First-principles data

With r2SCAN, we obtain for the (101) surface of Ca7V3N9 in P21/m a VBM depth below vacuum of 2.92 eV. Calculations on C2O2N2Br2 in P21/c, No. 14 with r2SCAN+rVV10 yield a bulk modulus K of 13 GPa. With r2SCAN, we obtain for the (001) surface of MgInGaO4 in P4122 (remark: may be polar) a surface energy per unit area of 2.11 J/m^2. With r2SCAN, we obtain for YScSe3 in Pnma, No. 62 a cell volume per atom of 24.3 Å³ per atom. With r2SCANh, we obtain for Bi7Ga16NbS32 in I4 a ΔEf of -0.73 eV per atom. Calculations on KBO2 in R-3c with r2SCAN yield a cell volume per atom of 14.2 Å³ per atom. When it is measured, the volume is 14.37 Å³/atom (diffraction). With HSE06, we obtain for Ni2Mo3O8 in P63mc, No. 186 a maximum local magnetic moment of 1.71 Bohr magnetons, a μ0M of 0.00 T and an energy gain of the FM state over the most stable alternative spin configuration of -266 meV per magnetic atom. Experimentally, it has an ordered moment of 1.47 μB (hexagonal, polar honeycomb M2Mo3O8 type, single crystal, for Ni, 2 K, single-crystal neutron diffraction). Calculations on Hg3SeS2 in Cc with r2SCAN+rVV10 yield a cell volume per atom of 26.7 Å³ per atom. With r2SCAN+rVV10, we obtain for SrTa4O11 in P6322, No. 182 a modulus of elasticity in shear of 45 GPa and a tensile modulus of 126 GPa. Calculations on TiSnO4 in P-421m with the study of doping limits (r2SCAN, against HSE06's band edges) yield an n-type doping limit below the conduction band minimum of -0.12 eV and a p-type pinning level E_pin − E_VBM of 1.34 eV. Calculations on Ba2Sn in Pnma with r2SCAN yield a calculated smallest direct gap of 0.25 eV. Calculations on Ag2BeGeS4 in I-4, No. 82 with r2SCAN yield a lowest energy change on exchanging the positions of two dissimilar atoms of 1.10 eV. Calculations on FeGa4 in Im-3m with r2SCAN yield a mean formation energy of a set of vacancies of 1.49 eV. With r2SCAN, we obtain for Ti5Rh6Cu in Immm, No. 71 a bulk modulus K of 204 GPa. Calculations on SrMg2(PO4)2 in P-3, No. 147 with PBE0 yield a ΔEf of -2.85 eV per atom. Calculations on LaGeS3 in P21/c, No. 14 with HSE06 with spin-orbit coupling where it matters, at 300 K yield a HSE06 density-of-states hole mass mdh of 1.12 m₀. With r2SCAN+rVV10, we obtain for CaYSbSe4 in P2/m, No. 10 a bulk modulus K of 46 GPa. With r2SCAN, we obtain for the (001) surface of Gd4Al4O11 in Pm a surface energy per unit area of 1.55 J/m^2. Calculations on Sc2SiSe in I41/amd, No. 141 with r2SCAN yield a cell volume per atom of 20.5 Å³ per atom. With r2SCAN+rVV10, we obtain for In2VTe4 in P-3m1, No. 164 a density of 5.69 g/cm³, an energy above the convex hull of competing phases of -5 meV atom⁻¹ and an atomisation energy per atom of 3.38 eV per atom. Calculations on Ni_i in ordered Mg0.25Hg0.25Zn0.5Se in I-42m, No. 121 with the study of a defect in HSE06 (with r2SCAN+rVV10's lattice and size correction) yield a donor level below the CBM (HSE06) of 0.16 eV and an ionisation energy of the defect's deepest level with respect to the nearer band edge (HSE06) of 0.55 eV. Calculations on Ag16PdSn7Se16S8 in P1 with r2SCAN+rVV10 yield a cell volume per atom of 25.4 Å³ per atom. Calculations on scandium selenite in P63/m, No. 176 with r2SCAN yield a bulk modulus K of 20 GPa. Calculations on Mn5Pd in Cmmm, No. 65 with r2SCAN yield a calculated electronic band gap of 0.00 eV. Calculations on the (10-11) SrMg2Sb2 surface in P-3m1, No. 164 with r2SCAN+rVV10 yield a surface energy per unit area of 0.55 J/m^2. Calculations on Li10BaMg2 in Fmmm, No. 69 with r2SCAN+rVV10 yield a density of 1.29 g/cm³, an energy above the convex hull of competing phases of 30 meV atom⁻¹, an atomisation energy per atom of 1.69 eV per atom and a total density of states (TDOS) at EF of 0.53 per eV per atom. With r2SCAN, we obtain for the (10-14) LaLuO2 surface in R-3m, No. 166 (remark: on (10−14), nearest to La) a DFT-r2SCAN reaction barrier for H2 dissociation starting from the free molecule and clean surface of 0.046 eV. With r2SCAN, we obtain for the (11-3) double perovskite calcium magnesium tungstate surface a surface energy per unit area of 1.31 J/m^2. Calculations on Hf3NbO in Pm-3m, No. 221 with r2SCAN+rVV10 yield a modulus of elasticity in shear of 84 GPa and a tensile modulus of 215 GPa. Calculations on C_i in Zr3PbO in Cmcm, No. 63 with r2SCAN (remark: with one O atom pushed out of its site) yield a volume change on inserting one C atom of 10.1 Å3. With r2SCAN, we obtain for olivine lithium magnesium phosphate a ΔEf of -2.78 eV per atom. Calculations on Sr2LaFe3O9 in P-3m1 with r2SCAN yield a cell volume per atom of 11.5 Å³ per atom.